[PBE0@PBE] AlBiO4 [#154]: calculated minimum direct energy gap = 3.617 eV
[rev-vdW-DF2] Ge2BiSbSe5 [#160], (0001) biaxial strain, ε = +0.5% (remark: doubtful: the gap is so narrow that the bands may be crossed or inverted): calculated energy band gap = 0.09 eV
[PET-OMat-S (machine-learned potential)] TiIrAl [P3m1]: incompressibility = 142 GPa
[DFT-PBEsol] GaAlSb2 [P-4m2]: lowest zone-center optical phonon frequency (negative if imaginary) = 55.81 1/cm
[DFT (LDA)] Ti7PdSi8 [Pm]: average DOS within approximately ±0.4 eV of the Fermi level = 0.577 states/eV per atom
[DFT-PBE] coloradoite (HgTe): shear modulus (VRH average) = 13.06 GPa, VRH Young's modulus = 34.81 GPa, elastic stiffness c11 = 44.40 GPa, elastic stiffness c12 = 29.61 GPa, elastic stiffness c44 = 19.12 GPa, polycrystalline Poisson's ratio ν (Hill average) = 0.332 [observed: shear modulus = 14.7 GPa, Young's modulus = 39.4 GPa (290 K, Hill average from single-crystal stiffnesses), C11 = 54.8 GPa (zincblende, 290 K), C12 = 38.1 GPa (zincblende, 290 K), C44 = 20.4 GPa (single crystal, 290 K), Poisson's ratio = 0.344 (isotropic average of measured elastic constants)]
[PET-OMat-S (machine-learned potential)] A-type Lu2O3, (0001) biaxial strain, ε = -1.5% (remark: without LO-TO splitting): highest phonon wavenumber at q = 0 (without LO–TO splitting) = 547 1/cm [observed: unstrained Lu2O3 (Ia-3): highest zone-centre phonon = 612 cm⁻¹ (Raman)]
[PET-OMat-S (machine-learned potential)] wurtzite ZnSe: E_form = -0.71 eV per atom [observed: ZnSe (F-43m): formation enthalpy = -163 kJ/mol (298 K)]
[DFT-PBE] RuPb2TaO6 [#225]: mean atomic volume = 13.1 Å^3/atom
[DFT-PBEsol] RuPd4AlI2, 2D sheet: E_vac − E_F = 4.78 eV
[DFT-r2SCAN] MoWN2 [#164], ε_[0001] = -3.6%, uniaxial: average DOS within approximately ±0.2 eV of the Fermi level = 0.414 states/eV per atom, mean Fermi velocity ⟨v_F⟩ = 7.442 10⁵ m/s
[DFT-PBEsol] Hg4TeSe3 [#215]: mean atomic volume = 30.4 Å^3/atom
[DFT-PBE] rock-salt ScAs, (001) biaxial strain, ε = +1%: lowest zone-center optical phonon frequency (negative if imaginary) = 218.5 1/cm
[DFT-r2SCAN] YAl2 [Fd-3m], +0.5% biaxial strain in the (001) plane: average DOS within approximately ±0.2 eV of the Fermi level = 0.529 states/eV per atom
[DFT-PBEsol] Re2SSe2Te [#156]: magnetic moment per atom = 0.06 μB/atom
[DFT-r2SCAN] PtAu [#187], ε_[0001] = -0.5%, uniaxial: mean atomic volume = 16.4 Å^3/atom
[DFT-PBEsol] Ba2TiSnO6 [#123]: density = 6.714 g/cc, mean NN distance = 2.160 angstrom, length of lattice vector a = 4.056 angstrom, lattice parameter c = 8.076 angstrom, average distance from the Ba site to its first coordination shell = 2.855 angstrom
[DFT (LDA)] Fe5Co3 [#229]: average DOS within approximately ±0.2 eV of the Fermi level = 0.681 states/eV per atom, spin polarisation near the Fermi level = -36.40 %, maximum local spin moment = 2.601 μ_B
[DFT-PBEsol] NaCuZnTe2 [P-4m2]: shear modulus (VRH average) = 8.94 GPa, VRH Young's modulus = 25.16 GPa, elastic stiffness c11 = 78.43 GPa, elastic stiffness c12 = 23.65 GPa, elastic stiffness c13 = 33.14 GPa
[DFT-PBEsol] InGaAs2 [P3m1]: incompressibility = 60 GPa
[DFT-PBEsol] Ag2TaNbO6 [R3] (remark: doubtful: it includes the strain energy of another functional's geometry): E_form = -1.93 eV per atom
[DFT-PBE] Au2ZnSnS4 [#121]: E_form = -0.21 eV per atom
[HSE06@PBE] HfSSe [#156], ε_[1-100] = +0.75%, uniaxial: calculated minimum direct energy gap = 2.490 eV
[PBE+D3(BJ)] NbMo3S8 [#25]: mean atomic volume = 17.5 Å^3/atom
[DFT-PBE] NbC [#186], fixed NbN cell: average DOS within approximately ±0.2 eV of the Fermi level = 0.610 states/eV per atom, mean Fermi velocity ⟨v_F⟩ = 4.251 10⁵ m/s
[DFT-PBEsol] NiIn2S4 [#227], ε_[111] = -2.25%, uniaxial: magnetic moment per atom = 0.17 μB/atom
[GLLB-SC] Mg2CdHgTe4 [#8], (010) biaxial strain, ε = +2%: harmonic mean of the directional hole effective masses = 0.300 m_0
[r2SCAN+rVV10] BeBrCl [#55], ε_[001] = -3%, uniaxial: effective mass of electrons = 0.55 m_0
[DFT-r2SCAN] TaReS2Te2 [#44], (010) biaxial strain, ε = +3%: distance from Ta to its farthest first-shell neighbor = 2.402 angstrom, out-of-plane strain normal to (010) = -2.988 %
[PBE+D3(BJ)] tetragonal SnO, ε_[001] = +1.6%, uniaxial (remark: doubtful: the gap is so narrow that the bands may be crossed or inverted): calculated energy band gap = 0.02 eV [observed: unstrained SnO (P4/nmm): band gap = 0.7 eV (indirect, optical absorption)]
[DFT-PBE] cubic RbMgF3: calculated energy band gap = 6.94 eV
[DFT-PBEsol] Mg2ZrTiO6 [#123]: calculated minimum direct energy gap = 0.979 eV